| crystal | space group | case | method | remark | result | observed |
|---|---|---|---|---|---|---|
| Ag$_2$AlLi | #225 | - | LDA | - | density of states within about 0.2 eV of the Fermi level 0.262 states/eV per atom; mean Fermi velocity 12.33 10⁵ m/s; shear modulus (Hill average) 39.62 GPa; Young's modulus (Hill average) 104.5 GPa; elastic constant C11 119.9 GPa; elastic constant C12 84.55 GPa | - |
| MgO | Fm-3m | - | LAK | - | volume 9 Å³ per atom | volume = 9.34 Å³/atom (296 K, diffraction) |
| rock salt FLi | - | biaxial ε$_∥$ = +1%, (111) plane | PET-OMat-S (machine-learned potential) | - | volume 9 Å³ per atom | unstrained FLi (Fm-3m): volume = 8.17 Å³/atom (diffraction) |
| cubic AlP | - | biaxial ε$_∥$ = -1.2%, (001) plane | PBEsol on HSE06 bands + spin-orbit coupling | - | electron mobility at 300 K (mean over directions) 598.3 cm²/(V s); electron mobility at 300 K (in the strained plane, on average) 518.3 cm²/(V s); electron mobility at 300 K (normal to the strained plane) 758.3 cm²/(V s); hole mobility at 300 K (mean over directions) 143.4 cm²/(V s); hole mobility at 300 K (in the strained plane, on average) 150.8 cm²/(V s); hole mobility at 300 K (normal to the strained plane) 128.5 cm²/(V s) | unstrained AlP (zincblende, F-43m): electron mobility = 80 cm²/(V s) (300 K, high purity) |
| TaNb2 | Fd-3m | - | PBEsol | without LO-TO splitting | top optical phonon 361 cm⁻¹ | - |
| hcp Zn | #194 | - | PET-MAD-S 1.6 (machine-learned potential) | doubtful: it relaxed to a cell whose proportions differ from the given one's by over 8% | volume 15 Å³ per atom | volume = 15.21 Å³/atom (diffraction) |
| cubic AlAs | - | - | PBEsol | - | lattice constant a 5.680 Å; density 3.695 g/cm³; mean distance to the nearest neighbour 2.459 Å; shortest distance from Al to its first shell of neighbours 2.459 Å; longest distance from Al to its first shell of neighbours 2.459 Å | a = 5.661 Å (zincblende, 298 K), density = 3.7 g/cm³ (zincblende, 298 K) |
| Cu$_2$GeMg | #225 | - | LDA | - | density of states within about 0.2 eV of the Fermi level 0.245 states/eV per atom; mean Fermi velocity 7.664 10⁵ m/s | - |
| AlN$_2$Sc | #115 | ε$_{biax}$ = -2.4% in the (001) plane, all other strains zero | PET-MAD-S 1.6+D3(BJ) (machine-learned potential) | - | lowest optical phonon at the zone centre (negative if imaginary) 277.2 cm⁻¹ | - |
| B$_6$Lu$_2$Y | #166 | - | WC | - | density of states within about 0.4 eV of the Fermi level 0.294 states/eV per atom | - |
| WMoCAl | P3m1 | - | r2SCAN | - | energy of formation -0.1 eV per atom | - |
| C15 CaIr$_2$ | - | - | PBEsol | - | Poisson's ratio (Hill average) 0.336; longitudinal speed of sound in a polycrystal 4.552 km/s; transverse speed of sound in a polycrystal 2.264 km/s; elastic Debye temperature 291.2 K | - |